DFT results

Calculations on roquesite (copper indium sulfide) with HSEsol yield a volume per atom of 20.8 Å^3/atom. In the lab, it shows a volume of 21.04 Å³/atom (diffraction).